First-principles data

crystal & symmetry & system & functional & remark & mean atomic volume [Å³/atom] & lab value \\
\hline
Cd3Cl3Sb & No. 221 & - & r²SCAN & - & 26.2 & - \\
Sc2Hf5ZrN8 (scandium hafnium zirconium nitride) & No. 139 & -1% isotropic strain within the (110) plane & MACE-MPA-0 (machine-learned potential) & - & 11.5 & - \\
TaS2 (tantalum disulfide) & No. 166 & - & HSE06+D3(BJ) & - & 18.2 & TaS2 (Fmm2): volume = 35.06 Å³/atom (diffraction) \\
intermetallic Ti2WSn & No. 63 & - & PET-OMat-S (machine-learned potential) & - & 17.4 & - \\
La2Pd3PtAgGa3 & Cm & - & r²SCAN & doubtful: it relaxed to a cell whose proportions differ from the given one's by over 8% & 19.9 & - \\
C14H6Br2O2 & P-1 & at 6 GPa & r2SCAN+D3(BJ) & - & 9.4 & C14H6Br2O2 (P-1) at ambient pressure: volume = 11.91 Å³/atom (100 K, diffraction) \\
CP2Sc4 & No. 139 & - & OFR2 & - & 17.5 & - \\
NaAlSi (sodium aluminum silicide) & No. 129 & +2% isotropic strain within the (001) plane & PBEsol & - & 21.0 & unstrained NaAlSi (P4/nmm): volume = 21.03 Å³/atom (diffraction) \\
intermetallic La4PdCuZn2 & No. 187 & - & HSE06+D3(BJ) & doubtful: it relaxed to a cell whose proportions differ from the given one's by over 8% & 23.4 & - \\
Ca3CdNb2O9 & P-3m1 & - & CHGNet 0.3.0 (machine-learned potential) & - & 14.4 & - \\
delafossite ScCuO2 & R-3m & +1.5% biaxial strain in the (11-20) plane & HSE06 & - & 13.1 & unstrained ScCuO2 (R-3m): volume = 12.75 Å³/atom (diffraction) \\
Pt2Zr2O (platinum zirconium oxide) & No. 123 & - & LDA & - & 15.3 & - \\
Lu4AsTe3 & Cmmm & - & r²SCAN & - & 26.5 & - \\
layered perovskite lanthanum dititanate & No. 4 & - & r²SCAN & - & 12.7 & volume = 12.65 Å³/atom (diffraction) \\
Hf2Te (hafnium telluride) & No. 12 & +3% isotropic strain within the (001) plane & PET-OMat-S (machine-learned potential) & - & 25.1 & - \\
LaZnGe (lanthanum zinc germanide) & No. 194 & - & PBEsol & - & 22.3 & - \\